Relaxed structures from a DFT study of interstitial Cl in Dy2O3 (Ia-3)

They can include metastable forms and reference structures, such as a clean host or a free molecule. Learned potentials proposed many of the starting structures, and made any amorphous part.

A periodic cell (ClDy32O48, charge +3), relaxed in r2SCAN with forces of up to 0.55 eV/Å left:
81
Lattice="0 0 -10.5989 0 10.5989 0 10.5989 0 0" pbc="T T T"
Dy 7.921 2.287 -10.577
Dy 2.692 3.008 -10.586
Dy 0.02 5.34 -10.569
Dy 7.955 7.609 -10.579
Dy 2.695 8.265 -10.58
Dy 0.011 10.547 -10.569
Dy 5.33 10.585 -10.591
O 3.813 1.369 -9.578
O 6.82 3.931 -9.556
O 1.522 6.673 -9.558
O 9.125 9.204 -9.556
O 9.573 1.484 -9.231
O 1.053 3.803 -9.218
O 6.376 6.764 -9.209
O 4.281 9.1 -9.228
O 6.689 1.034 -9.112
O 3.932 4.264 -9.122
O 1.402 9.567 -9.097
O 9.263 6.315 -9.036
Dy 5.312 2.65 -8.364
Dy 0.032 7.978 -8.346
Dy 2.373 5.334 -7.984
Dy 3.018 10.593 -7.97
Dy 8.258 10.556 -7.978
Dy 7.602 5.317 -7.948
Dy 0.009 2.612 -7.653
Dy 5.319 7.944 -7.62
O 3.955 6.361 -6.772
O 6.68 9.537 -6.768
O 1.406 1.094 -6.748
O 4.381 1.464 -6.719
O 6.261 3.842 -6.731
O 1.165 6.948 -6.731
O 9.581 9.038 -6.664
O 9.265 4.215 -6.55
O 9.051 1.293 -6.385
O 3.817 9.235 -6.367
O 1.531 3.979 -6.35
O 6.834 6.676 -6.344
Dy 0.032 5.716 -5.475
Dy 2.903 2.379 -5.443
Dy 7.678 2.833 -5.442
Dy 10.567 10.483 -5.41
Dy 5.333 5.355 -5.279
Dy 2.734 7.678 -5.276
Dy 7.919 8.291 -5.277
Dy 5.284 10.53 -5.278
Cl 0.015 3.142 -4.863
O 3.86 3.964 -4.266
O 6.698 1.319 -4.239
O 9.095 6.641 -4.215
O 1.514 9.334 -4.229
O 0.996 2.061 -4.016
O 4.267 6.818 -3.907
O 6.356 9.082 -3.904
O 3.828 1.093 -3.845
O 9.31 3.126 -3.823
O 6.732 4.199 -3.834
O 1.352 6.395 -3.847
O 9.255 9.575 -3.818
Dy 5.291 2.653 -2.964
Dy 0.003 7.989 -2.935
Dy 2.987 5.312 -2.655
Dy 7.616 -0.001 -2.635
Dy 8.233 5.327 -2.599
Dy 2.412 10.531 -2.571
Dy 5.329 7.933 -2.289
Dy 10.596 2.626 -1.958
O 1.376 4.284 -1.459
O 6.696 6.323 -1.497
O 3.959 9.543 -1.502
O 9.226 0.996 -1.418
O 6.347 1.489 -1.371
O 4.252 3.822 -1.38
O 9.547 6.803 -1.352
O 1.092 9.082 -1.347
O 1.527 1.344 -1.069
O 9.099 3.941 -1.04
O 3.825 6.665 -1.048
O 6.819 9.212 -1.035
Dy 5.307 5.297 -0.003

A periodic cell (ClDy32O48, charge +2, atomic moments summing to 0.9 μB), relaxed in r2SCAN with forces of up to 0.18 eV/Å left:
81
Lattice="0 0 -10.5989 0 10.5989 0 10.5989 0 0" pbc="T T T"
Dy 7.944 2.295 -10.574
Dy 2.683 3 -10.58
Dy 0.007 5.291 -10.576
Dy 7.947 7.61 -10.595
Dy 2.689 8.269 -10.587
Dy 0.017 10.577 -10.56
Dy 5.328 10.591 -10.582
O 3.827 1.375 -9.553
O 6.787 3.923 -9.576
O 1.511 6.664 -9.583
O 9.104 9.229 -9.559
O 9.575 1.499 -9.202
O 1.069 3.809 -9.2
O 6.34 6.796 -9.243
O 4.273 9.107 -9.219
O 6.69 1.036 -9.088
O 3.945 4.267 -9.12
O 9.237 6.34 -9.074
O 1.403 9.568 -9.105
Dy 0.022 7.998 -8.379
Dy 5.302 2.647 -8.314
Dy 3.007 0.006 -7.957
Dy 2.375 5.34 -7.999
Dy 7.566 5.312 -7.984
Dy 8.286 10.579 -7.952
Dy 0.002 2.643 -7.616
Dy 5.317 7.958 -7.615
O 1.387 1.07 -6.76
O 9.214 4.328 -6.793
O 3.965 6.358 -6.792
O 1.18 6.964 -6.786
O 6.682 9.557 -6.783
O 4.291 1.492 -6.667
O 6.31 3.813 -6.702
O 9.561 9.003 -6.658
O 9.094 1.343 -6.356
O 1.591 3.984 -6.351
O 3.826 9.246 -6.351
O 6.816 6.675 -6.345
Dy 10.454 5.846 -5.583
Dy 7.825 2.922 -5.384
Dy 2.77 2.236 -5.284
Dy 5.311 5.306 -5.295
Dy 2.727 7.651 -5.3
Dy 7.887 8.321 -5.273
Dy 10.582 10.531 -5.339
Dy 5.314 10.583 -5.29
Cl 0.278 3.485 -4.851
O 6.78 1.36 -4.26
O 3.821 3.909 -4.258
O 9.027 6.684 -4.202
O 1.511 9.242 -4.227
O 1.296 6.396 -3.915
O 4.254 6.782 -3.921
O 6.324 9.112 -3.904
O 3.942 1.034 -3.785
O 1.06 1.33 -3.828
O 9.419 3.434 -3.8
O 6.718 4.231 -3.824
O 9.229 9.552 -3.798
Dy 5.317 2.655 -2.969
Dy 10.586 7.973 -2.934
Dy 2.948 5.291 -2.687
Dy 7.611 0.002 -2.631
Dy 8.266 5.295 -2.593
Dy 2.376 10.551 -2.574
Dy 5.313 7.926 -2.301
Dy 0.042 2.55 -2.108
O 1.371 4.24 -1.481
O 6.692 6.323 -1.501
O 3.965 9.528 -1.473
O 9.231 0.994 -1.425
O 6.356 1.493 -1.362
O 4.24 3.817 -1.395
O 9.553 6.779 -1.352
O 1.074 9.084 -1.347
O 3.795 6.654 -1.075
O 1.539 1.335 -0.986
O 9.122 3.9 -1.033
O 6.806 9.212 -1.043
Dy 5.29 5.291 -0.029

A periodic cell (ClDy32O48, charge +1), relaxed in r2SCAN with forces of up to 0.17 eV/Å left:
81
Lattice="0 0 -10.5989 0 10.5989 0 10.5989 0 0" pbc="T T T"
Dy 7.954 2.292 -10.571
Dy 2.676 2.992 -10.582
Dy 0.003 5.279 -10.578
Dy 7.949 7.608 -10.597
Dy 2.685 8.277 -10.597
Dy 0.017 10.586 -10.565
Dy 5.318 10.584 -10.585
O 6.783 3.917 -9.575
O 1.507 6.668 -9.595
O 9.101 9.236 -9.558
O 3.826 1.371 -9.543
O 6.332 6.804 -9.252
O 9.584 1.504 -9.191
O 1.068 3.806 -9.199
O 4.264 9.107 -9.212
O 6.692 1.034 -9.078
O 3.949 4.262 -9.126
O 9.233 6.35 -9.084
O 1.4 9.569 -9.107
Dy 0.016 7.999 -8.375
Dy 5.298 2.641 -8.303
Dy 2.378 5.342 -8.006
Dy 7.567 5.309 -7.987
Dy 3 0.005 -7.944
Dy 8.3 10.587 -7.938
Dy 0.003 2.657 -7.588
Dy 5.317 7.96 -7.615
O 1.382 1.06 -6.753
O 9.197 4.328 -6.819
O 3.975 6.352 -6.805
O 1.171 6.949 -6.799
O 6.679 9.567 -6.782
O 4.272 1.494 -6.656
O 6.316 3.807 -6.694
O 9.567 9.006 -6.648
O 1.661 3.967 -6.394
O 9.1 1.347 -6.344
O 6.82 6.676 -6.342
O 3.825 9.241 -6.344
Dy 10.399 5.856 -5.606
Dy 7.863 2.941 -5.372
Dy 5.305 5.3 -5.297
Dy 2.703 7.633 -5.3
Dy 7.889 8.334 -5.276
Dy 0.017 10.561 -5.27
Dy 5.305 10.595 -5.288
Dy 2.719 2.227 -5.243
Cl 0.362 3.581 -4.878
O 6.79 1.365 -4.259
O 3.825 3.905 -4.25
O 9.008 6.701 -4.197
O 1.511 9.189 -4.234
O 1.282 6.369 -3.932
O 4.248 6.776 -3.922
O 6.319 9.118 -3.904
O 3.949 1.026 -3.774
O 1.054 1.32 -3.805
O 9.464 3.5 -3.818
O 6.718 4.233 -3.819
O 9.223 9.547 -3.783
Dy 5.317 2.651 -2.973
Dy 10.596 7.961 -2.949
Dy 2.936 5.28 -2.691
Dy 7.612 0.004 -2.63
Dy 8.279 5.288 -2.593
Dy 2.336 10.536 -2.616
Dy 5.303 7.933 -2.304
Dy 0.061 2.533 -2.162
O 1.373 4.232 -1.474
O 6.692 6.323 -1.505
O 3.966 9.521 -1.468
O 9.23 0.998 -1.431
O 6.356 1.494 -1.356
O 4.24 3.809 -1.393
O 9.555 6.771 -1.354
O 1.056 9.075 -1.345
O 3.79 6.648 -1.078
O 1.54 1.328 -0.974
O 9.118 3.896 -1.03
O 6.808 9.213 -1.043
Dy 5.292 5.289 -0.033

A periodic cell (ClDy64O96, charge +3), relaxed in r2SCAN with forces of up to 0.21 eV/Å left:
161
Lattice="-10.5989 -10.5989 0 -10.5989 0 -10.5989 0 -10.5989 -10.5989" pbc="T T T"
O -12.093 -11.975 -20.163
O -14.849 -14.406 -19.842
O -17.26 -16.943 -19.709
Dy -12.956 -10.623 -18.599
Dy -13.579 -15.901 -18.547
Dy -10.61 -7.968 -18.252
Dy -15.883 -13.251 -18.231
O -17.24 -14.852 -17.394
O -14.534 -11.648 -17.392
O -16.858 -19.726 -17.319
O -14.858 -17.389 -17.269
O -11.645 -12.105 -17.281
O -9.214 -9.487 -17.345
O -19.677 -17.214 -16.956
O -14.378 -14.516 -16.958
O -12.163 -9.277 -16.996
Dy -18.313 -18.814 -16.043
Dy -10.662 -10.696 -16.016
Dy -13.244 -18.212 -15.895
Dy -15.849 -15.866 -15.892
Dy -10.606 -15.885 -15.893
Dy -18.467 -13.543 -15.886
Dy -13.273 -12.911 -15.889
Dy -15.942 -10.634 -15.886
Cl -10.597 -7.464 -15.429
O -17.349 -17.239 -14.879
O -9.108 -11.85 -14.851
O -14.486 -9.269 -14.851
O -14.427 -19.829 -14.846
O -12.096 -14.5 -14.836
O -9.623 -8.532 -14.602
O -11.643 -17.379 -14.527
O -19.855 -14.859 -14.463
O -16.936 -14.395 -14.511
O -14.851 -12.109 -14.513
O -6.766 -9.503 -14.453
O -14.512 -16.945 -14.389
O -9.232 -14.797 -14.393
O -11.959 -11.59 -14.429
O -11.895 -7.472 -14.412
Dy -15.885 -18.53 -13.587
Dy -10.612 -13.229 -13.577
Dy -18.212 -15.892 -13.265
Dy -12.902 -15.891 -13.245
Dy -8.204 -10.669 -13.183
Dy -13.601 -10.599 -13.244
Dy -2.989 -10.595 -13.244
Dy -12.983 -5.273 -13.203
Dy -10.601 -18.545 -12.919
Dy -5.29 -13.258 -12.911
Dy -15.897 -13.248 -12.889
Dy -10.616 -7.968 -12.534
O -11.977 -20.145 -12.099
O -9.23 -16.941 -12.092
O -14.524 -14.849 -12.079
O -17.272 -11.643 -12.088
O -6.656 -11.65 -12.113
O -9.236 -6.309 -12.062
O -20.162 -12.102 -11.956
O -9.518 -12.104 -11.965
O -11.985 -9.604 -12.015
O -14.857 -9.107 -11.969
O -4.264 -9.099 -11.975
O -6.353 -6.776 -11.987
O -11.67 -3.814 -11.973
O -11.638 -14.378 -11.95
O -17.41 -14.528 -11.651
O -9.079 -9.251 -11.676
O -12.092 -17.26 -11.644
O -6.775 -14.525 -11.645
O -14.393 -11.975 -11.636
O -3.808 -11.975 -11.646
O -12.12 -6.66 -11.637
Dy -10.603 -21.188 -10.608
Dy -7.953 -18.216 -10.608
Dy -15.901 -15.888 -10.61
Dy -10.598 -15.904 -10.609
Dy -13.257 -13.594 -10.596
Dy -18.545 -12.903 -10.599
Dy -7.927 -12.93 -10.585
Dy -10.603 -10.656 -10.562
Dy -15.905 -10.608 -10.602
Dy -5.281 -10.596 -10.594
Dy -13.289 -8.325 -10.557
Dy -2.654 -8.273 -10.617
Dy -7.915 -7.574 -10.58
Dy -15.903 -5.306 -10.596
Dy -10.592 -5.243 -10.559
Dy -13.251 -2.978 -10.587
O -9.089 -14.532 -9.573
O -17.387 -9.224 -9.556
O -6.809 -9.224 -9.578
O -14.393 -6.673 -9.561
O -3.806 -6.662 -9.552
O -12.092 -11.982 -9.547
O -9.105 -3.914 -9.543
O -9.55 -17.391 -9.209
O -14.844 -14.419 -9.202
O -16.946 -12.094 -9.221
O -6.333 -12.091 -9.241
O -11.627 -9.116 -9.226
O -1.054 -9.09 -9.232
O -9.567 -6.795 -9.241
O -9.21 -11.647 -9.112
O -14.514 -9.57 -9.099
O -3.94 -9.542 -9.117
O -6.689 -6.331 -9.119
O -11.969 -4.238 -9.096
O -9.231 -1.022 -9.09
O -11.952 -14.89 -9.045
Dy -10.594 -13.216 -8.339
Dy -15.864 -7.943 -8.32
Dy -5.337 -7.949 -8.332
Dy -10.587 -2.648 -8.301
Dy -8.232 -15.868 -8.007
Dy -18.201 -10.605 -7.969
Dy -7.604 -10.592 -7.954
Dy -3.024 -5.274 -7.955
Dy -12.905 -10.607 -7.929
Dy -8.295 -5.291 -7.931
Dy -10.596 -7.95 -7.6
Dy -5.31 -2.645 -7.602
O -14.524 -11.652 -6.776
O -9.22 -9.56 -6.793
O -11.971 -6.346 -6.789
O -6.688 -4.233 -6.779
O -9.44 -14.269 -6.748
O -11.641 -12.153 -6.66
O -6.327 -9.102 -6.673
O -4.348 -6.754 -6.734
O -9.556 -3.779 -6.664
O -1.359 -6.375 -6.572
O -6.791 -11.97 -6.37
O -12.093 -9.246 -6.337
O -9.105 -6.66 -6.342
O -3.808 -3.928 -6.334
O -6.801 -1.357 -6.347
Dy -10.574 -15.501 -5.496
Dy -2.932 -7.746 -5.449
Dy -13.273 -12.902 -5.29
Dy -10.586 -10.612 -5.296
Dy -7.956 -8.286 -5.298
Dy -5.335 -5.27 -5.291
Dy -7.96 -2.962 -5.298
Dy -5.284 -0.024 -5.297
O -9.095 -11.984 -4.235
O -6.798 -6.66 -4.242
O -1.52 -3.987 -4.237
O -9.563 -9.111 -3.933
O -3.89 -6.391 -3.852
O -6.354 -3.784 -3.928
O -4.264 -1.496 -3.922
O -11.972 -11.674 -3.793
O -6.696 -9.55 -3.798
Dy -10.599 -13.23 -2.954
Dy -5.337 -7.957 -2.974
Dy -8.297 -10.591 -2.642
Dy -7.624 -5.287 -2.645
O -3.924 -4.271 -1.519
O -6.352 -6.79 -1.368
O -9.11 -9.223 -1.042

A periodic cell (ClDy64O96, charge +2, atomic moments summing to 0.9 μB), relaxed in r2SCAN with forces of up to 0.13 eV/Å left:
161
Lattice="-10.5989 -10.5989 0 -10.5989 0 -10.5989 0 -10.5989 -10.5989" pbc="T T T"
O -12.089 -11.969 -20.153
O -14.843 -14.411 -19.832
O -17.253 -16.942 -19.71
Dy -12.918 -10.613 -18.562
Dy -13.583 -15.908 -18.54
Dy -15.871 -13.249 -18.217
Dy -10.613 -7.939 -18.214
O -17.24 -14.845 -17.405
O -14.52 -11.644 -17.391
O -9.23 -9.514 -17.363
O -16.925 -19.707 -17.265
O -14.851 -17.405 -17.268
O -11.651 -12.105 -17.27
O -19.617 -17.207 -16.96
O -12.122 -9.231 -16.963
O -14.395 -14.537 -16.941
Dy -13.242 -18.218 -15.894
Dy -15.891 -15.909 -15.903
Dy -18.488 -13.547 -15.902
Dy -13.262 -12.919 -15.891
Dy -10.634 -10.642 -15.926
Dy -7.848 -8.36 -15.883
Cl -10.342 -7.101 -15.445
O -17.395 -17.294 -14.863
O -14.433 -9.235 -14.87
O -14.402 -19.829 -14.844
O -12.093 -14.526 -14.844
O -9.104 -11.958 -14.844
O -11.647 -17.393 -14.524
O -19.915 -14.819 -14.528
O -16.962 -14.42 -14.528
O -14.866 -12.098 -14.526
O -14.526 -16.95 -14.401
O -9.229 -14.836 -14.391
O -11.98 -11.641 -14.406
O -6.669 -9.566 -14.391
O -9.547 -9.253 -14.42
O -11.795 -7.17 -14.397
Dy -15.885 -18.541 -13.579
Dy -10.613 -13.252 -13.577
Dy -18.264 -15.908 -13.298
Dy -12.914 -15.901 -13.251
Dy -8.248 -10.654 -13.189
Dy -13.602 -10.605 -13.248
Dy -2.986 -10.586 -13.233
Dy -12.931 -5.302 -13.193
Dy -10.601 -18.548 -12.912
Dy -15.917 -13.252 -12.914
Dy -5.283 -13.263 -12.896
Dy -10.568 -8.046 -12.704
O -11.971 -20.148 -12.083
O -9.231 -16.941 -12.092
O -14.542 -14.85 -12.101
O -6.642 -11.66 -12.08
O -17.279 -11.647 -12.09
O -9.239 -6.356 -12.083
O -11.655 -14.397 -11.96
O -20.161 -12.091 -11.956
O -9.531 -12.117 -11.96
O -11.982 -9.606 -12.036
O -14.855 -9.106 -11.971
O -4.257 -9.1 -11.96
O -6.372 -6.779 -11.998
O -11.645 -3.821 -11.96
O -17.442 -14.534 -11.681
O -12.097 -17.268 -11.645
O -6.771 -14.535 -11.642
O -14.417 -11.973 -11.648
O -3.792 -11.978 -11.639
O -9.073 -9.265 -11.587
O -12.086 -6.7 -11.628
Dy -10.596 -21.185 -10.59
Dy -7.951 -18.206 -10.603
Dy -15.932 -15.892 -10.634
Dy -10.608 -15.907 -10.604
Dy -13.272 -13.588 -10.616
Dy -18.554 -12.91 -10.597
Dy -7.92 -12.923 -10.595
Dy -15.912 -10.6 -10.601
Dy -10.601 -10.631 -10.576
Dy -5.271 -10.603 -10.579
Dy -13.264 -8.317 -10.572
Dy -2.65 -8.279 -10.601
Dy -7.927 -7.594 -10.58
Dy -15.886 -5.313 -10.597
Dy -10.594 -5.297 -10.571
Dy -13.239 -2.987 -10.578
O -9.098 -14.528 -9.596
O -12.112 -11.967 -9.561
O -6.783 -9.225 -9.564
O -3.831 -6.663 -9.583
O -17.398 -9.222 -9.543
O -14.396 -6.682 -9.549
O -9.104 -3.929 -9.544
O -9.544 -17.381 -9.207
O -14.883 -14.39 -9.242
O -16.955 -12.091 -9.221
O -6.331 -12.096 -9.227
O -11.639 -9.12 -9.212
O -1.038 -9.084 -9.213
O -9.554 -6.805 -9.221
O -11.978 -14.852 -9.085
O -9.204 -11.634 -9.122
O -14.526 -9.572 -9.093
O -3.922 -9.544 -9.098
O -6.683 -6.333 -9.113
O -11.967 -4.257 -9.094
O -9.231 -1.039 -9.088
Dy -10.595 -13.197 -8.385
Dy -15.886 -7.954 -8.293
Dy -5.321 -7.946 -8.314
Dy -10.596 -2.655 -8.286
Dy -8.232 -15.855 -8.011
Dy -18.216 -10.596 -7.953
Dy -7.596 -10.591 -7.953
Dy -3.052 -5.275 -7.994
Dy -12.914 -10.607 -7.94
Dy -8.296 -5.302 -7.936
Dy -10.597 -7.959 -7.597
Dy -5.317 -2.637 -7.606
O -9.432 -14.235 -6.798
O -14.537 -11.636 -6.785
O -9.223 -9.569 -6.793
O -11.968 -6.357 -6.79
O -1.405 -6.262 -6.804
O -6.676 -4.245 -6.787
O -11.643 -12.187 -6.658
O -6.342 -9.095 -6.675
O -4.306 -6.771 -6.706
O -9.552 -3.8 -6.663
O -6.776 -11.96 -6.361
O -12.095 -9.258 -6.338
O -9.102 -6.675 -6.339
O -3.803 -3.913 -6.35
O -6.807 -1.364 -6.34
Dy -10.751 -15.357 -5.594
Dy -2.79 -7.666 -5.389
Dy -13.313 -12.865 -5.283
Dy -10.59 -10.617 -5.298
Dy -5.313 -10.605 -5.303
Dy -7.951 -8.291 -5.297
Dy -10.6 -5.304 -5.295
Dy -5.308 -5.279 -5.291
Dy -7.949 -2.989 -5.297
Dy -5.29 -0.004 -5.289
O -6.788 -6.664 -4.251
O -9.096 -11.973 -4.237
O -1.582 -3.915 -4.215
O -9.563 -9.112 -3.933
O -6.34 -3.795 -3.92
O -4.277 -1.478 -3.905
O -11.976 -11.65 -3.794
O -6.676 -9.55 -3.798
O -3.893 -6.36 -3.828
Dy -5.309 -7.951 -2.987
Dy -10.609 -13.219 -2.949
Dy -8.292 -10.589 -2.643
Dy -7.611 -5.299 -2.644
O -3.905 -4.275 -1.497
O -6.344 -6.798 -1.372
O -9.104 -9.222 -1.04

A periodic cell (ClDy32O48, charge +3), relaxed in r2SCAN with forces of up to 0.32 eV/Å left:
81
Lattice="0 0 -10.5989 0 10.5989 0 10.5989 0 0" pbc="T T T"
O 3.786 1.345 -9.599
O 6.826 3.951 -9.579
O 1.504 6.681 -9.571
O 9.118 9.222 -9.56
O 6.376 6.805 -9.258
O 4.256 9.082 -9.253
O 9.569 1.479 -9.223
O 1.049 3.812 -9.234
O 3.909 4.3 -9.206
O 6.686 1.017 -9.144
O 9.246 6.339 -9.1
O 1.39 9.555 -9.105
Dy 5.282 2.665 -8.751
Dy 0.017 7.951 -8.313
Dy 2.324 5.312 -7.967
Dy 7.686 5.352 -8.028
Dy 2.95 10.539 -8.025
Dy 8.296 10.584 -7.946
Dy 5.317 7.932 -7.655
Dy 0.019 2.642 -7.634
O 1.483 1.094 -6.777
O 4.195 1.876 -6.763
O 9.12 4.19 -6.752
O 3.959 6.349 -6.782
O 6.662 9.533 -6.751
O 6.057 3.679 -6.703
O 1.056 6.81 -6.7
O 9.574 9.087 -6.695
O 1.448 3.966 -6.361
O 6.827 6.594 -6.381
O 3.813 9.278 -6.372
O 9.177 1.336 -6.343
Cl 5.526 2.352 -5.971
Dy 0.007 5.364 -5.33
Dy 2.621 7.626 -5.327
Dy 8.03 8.241 -5.325
Dy 0.047 10.543 -5.325
Dy 2.459 2.419 -5.168
Dy 5.283 5.477 -5.173
Dy 8.242 2.918 -5.135
Dy 5.337 10.283 -5.122
O 3.797 3.999 -4.253
O 1.534 9.229 -4.253
O 6.867 1.283 -4.216
O 9.118 6.657 -4.246
O 3.938 1.078 -3.935
O 0.985 1.476 -3.899
O 9.689 3.824 -3.891
O 6.733 4.187 -3.919
O 4.241 6.882 -3.92
O 6.427 8.976 -3.894
O 1.383 6.354 -3.844
O 9.265 9.531 -3.831
Dy 5.32 2.641 -2.983
Dy 0.026 7.948 -2.984
Dy 2.321 10.596 -2.652
Dy 2.967 5.322 -2.646
Dy 8.319 5.306 -2.642
Dy 7.687 10.555 -2.616
Dy 0.025 2.641 -2.25
Dy 5.315 7.93 -2.266
O 9.246 1.033 -1.483
O 1.388 4.267 -1.499
O 6.69 6.324 -1.536
O 3.954 9.564 -1.542
O 6.357 1.488 -1.372
O 4.283 3.798 -1.391
O 9.569 6.79 -1.379
O 1.068 9.114 -1.383
O 1.505 1.369 -1.051
O 3.814 6.682 -1.061
O 6.815 9.204 -1.052
O 9.123 3.923 -1.045
Dy 2.61 3.017 -0.052
Dy 5.305 5.357 -0.059
Dy 8.01 2.285 -0.031
Dy 0.023 5.31 -0.012
Dy 7.985 7.619 -0.02
Dy 2.649 8.277 -0.027
Dy 5.327 10.534 -0.047
Dy 0.013 10.588 -0.003

A periodic cell (ClDy32O48, charge +3), relaxed in r2SCAN with forces of up to 0.38 eV/Å left:
81
Lattice="0 0 -10.5989 0 10.5989 0 10.5989 0 0" pbc="T T T"
Dy 2.714 8.27 -10.592
Dy 7.812 7.506 -10.471
Dy 0.277 0.244 -10.343
O 9.285 9.203 -9.867
O 3.817 1.357 -9.613
O 6.82 3.888 -9.584
O 1.505 6.642 -9.598
O 1.051 3.766 -9.264
O 9.534 1.535 -9.202
O 6.279 6.707 -9.167
O 4.325 9.096 -9.248
O 6.69 1.01 -9.139
O 3.947 4.227 -9.121
O 9.205 6.325 -9.075
O 1.462 9.522 -9.031
Dy 5.317 2.631 -8.314
Dy 0.036 7.916 -8.337
Dy 3.061 0.007 -7.957
Dy 2.336 5.279 -7.998
Dy 8.31 10.592 -7.999
Dy 7.589 5.251 -7.945
Dy 0.013 2.649 -7.619
Dy 5.318 7.943 -7.615
O 1.376 1.033 -6.843
O 9.227 4.225 -6.822
O 3.953 6.338 -6.837
O 9.55 9.1 -6.758
O 6.698 9.558 -6.836
O 4.257 1.509 -6.694
O 6.338 3.796 -6.681
O 1.068 6.759 -6.697
O 9.091 1.341 -6.371
O 1.506 3.913 -6.373
O 3.835 9.229 -6.364
O 6.837 6.663 -6.306
Dy 10.59 5.17 -5.45
Dy 0.008 0.019 -5.371
Dy 2.755 7.611 -5.43
Dy 7.912 8.347 -5.378
Dy 5.296 0.034 -5.34
Dy 2.662 2.298 -5.316
Dy 7.933 2.988 -5.325
Dy 5.3 5.288 -5.311
O 6.744 1.432 -4.316
O 3.767 3.953 -4.263
O 1.555 9.189 -4.252
O 9.212 6.685 -4.233
O 1.05 1.444 -3.967
O 9.571 3.81 -3.965
O 4.204 6.795 -3.952
Cl 0.134 7.757 -4.016
O 6.342 9.138 -3.971
O 3.937 1.053 -3.828
O 6.692 4.286 -3.815
O 1.234 6.509 -3.848
O 9.193 9.572 -3.83
Dy 5.272 2.696 -3.031
Dy 7.477 0.118 -2.738
Dy 2.364 0.01 -2.64
Dy 3.007 5.304 -2.613
Dy 8.312 5.259 -2.6
Dy 0.022 2.609 -2.354
Dy 5.327 7.928 -2.349
Dy 9.741 8.899 -1.759
O 1.345 4.283 -1.566
O 9.33 0.772 -1.501
O 6.677 6.317 -1.471
O 3.986 9.529 -1.52
O 6.347 1.522 -1.417
O 4.236 3.855 -1.428
O 9.451 6.806 -1.293
O 1.119 9.254 -1.245
O 1.567 1.442 -1.097
O 9.12 3.848 -1.089
O 3.834 6.665 -1.062
O 6.946 9.195 -1.133
Dy 7.944 2.279 -0.013
Dy 2.69 3.026 -0.032
Dy 5.297 5.262 -0.012
Dy 10.594 5.281 -0.009
Dy 5.321 10.59 -0.025

A periodic cell (ClDy32O48, charge +3), relaxed in HSE06 with forces of up to 0.12 eV/Å left:
81
Lattice="0 0 -10.5989 0 10.5989 0 10.5989 0 0" pbc="T T T"
Dy 7.925 2.287 -10.57
Dy 2.695 3.007 -10.582
Dy 0.019 5.346 -10.563
Dy 7.955 7.604 -10.578
Dy 2.694 8.27 -10.581
Dy 0.012 10.543 -10.562
Dy 5.331 10.582 -10.593
O 3.811 1.367 -9.58
O 6.825 3.931 -9.557
O 1.527 6.677 -9.559
O 9.118 9.207 -9.553
O 9.58 1.494 -9.228
O 1.051 3.801 -9.222
O 6.367 6.777 -9.216
O 4.281 9.098 -9.229
O 6.689 1.032 -9.108
O 3.936 4.264 -9.121
O 1.4 9.569 -9.088
O 9.263 6.318 -9.033
Dy 5.311 2.65 -8.369
Dy 0.03 7.973 -8.35
Dy 3.018 -0.001 -7.969
Dy 2.374 5.332 -7.979
Dy 8.262 10.56 -7.976
Dy 7.607 5.309 -7.944
Dy 0.005 2.637 -7.629
Dy 5.321 7.949 -7.616
O 3.958 6.361 -6.777
O 6.68 9.545 -6.77
O 1.414 1.101 -6.731
O 4.389 1.466 -6.72
O 6.239 3.847 -6.732
O 1.159 6.942 -6.731
O 9.581 9.033 -6.666
O 9.229 4.216 -6.571
O 9.062 1.297 -6.377
O 3.804 9.237 -6.369
O 1.528 3.99 -6.349
O 6.841 6.677 -6.345
Dy 2.908 2.404 -5.465
Dy 7.667 2.833 -5.466
Dy 0.029 5.676 -5.495
Dy 10.578 10.475 -5.419
Dy 5.338 5.368 -5.273
Dy 2.729 7.669 -5.277
Dy 7.922 8.293 -5.279
Dy 5.276 10.523 -5.272
Cl 0.002 3.113 -4.805
O 3.866 3.972 -4.262
O 6.7 1.317 -4.24
O 9.093 6.63 -4.221
O 1.522 9.33 -4.229
O 0.966 2.102 -4.033
O 3.817 1.101 -3.851
O 4.266 6.825 -3.905
O 6.356 9.077 -3.904
O 9.339 3.096 -3.842
O 6.746 4.196 -3.841
O 1.349 6.385 -3.849
O 9.262 9.575 -3.819
Dy 5.292 2.652 -2.965
Dy 0.003 7.978 -2.942
Dy 2.984 5.312 -2.659
Dy 8.237 5.325 -2.6
Dy 2.415 10.529 -2.571
Dy 7.616 10.596 -2.642
Dy 5.329 7.935 -2.287
Dy -0.001 2.624 -1.929
O 1.375 4.284 -1.459
O 6.696 6.322 -1.505
O 3.962 9.546 -1.507
O 9.228 0.99 -1.421
O 6.349 1.493 -1.367
O 4.255 3.819 -1.377
O 9.551 6.804 -1.353
O 1.087 9.078 -1.347
O 1.533 1.34 -1.065
O 9.097 3.941 -1.038
O 3.821 6.666 -1.047
O 6.825 9.212 -1.034
Dy 5.312 5.301 -0.004
